Calculated properties

Crystal  Symmetry  observed  Functional  Heyd–Scuseria–Ernzerhof (HSE06) energy gap Eg [eV]
CsRu(PO4)2  C2/m  -  HSE06  2.17
Na3Fe5O8  P-4  -  HSE06  2.09
FeOCl  Pmmn  band gap 1.9 eV  HSE06  2.95
V2OF3  Amm2  -  HSE06  1.21
Ag2CuMnO4  C2/m  -  HSE06  1.47
Na2Mn2CuP2Cl  P4/nmm  -  HSE06  0.71
Li11Ni4Te3O19  P1  -  HSE06  2.53
CuSCN  P63mc  band gap 3.6 eV  HSE06  3.20
Na2RuTaO6  P21/c  -  HSE06  1.36
FeNbCl6  P1  -  HSE06  1.71
SrMnP2  Amm2  -  HSE06  0.58
Cr3SeCl7  P3m1  -  HSE06  3.04
LiVF3  Cmc21  -  HSE06  4.00
ordered Cs0.5K0.5PtTe2  Cm  -  HSE06  1.23
BaZnSbF  P4/nmm  -  HSE06  0.13
Eu3(PO4)2  R-3m  -  HSE06  3.21